ZnV2Se4 in Fd-3m; MACE-MPA-0 (machine-learned potential); mean atomic volume: 21 Å^3/atom
bismuth dioxide in P42/mnm; DFT-r2SCAN; mean atomic volume: 15 Å^3/atom; vs experiment: BiO2 (P21/m): volume 23.80 Å³/atom (298 K, diffraction)
W3NbS8 in P-6m2, +3% biaxial strain in the (0001) plane; GFN1-xTB (tight binding); mean atomic volume: 18 Å^3/atom
RuO2 in Pa-3; GFN1-xTB (tight binding); energy relative to the rutile phase: 89.14 meV/atom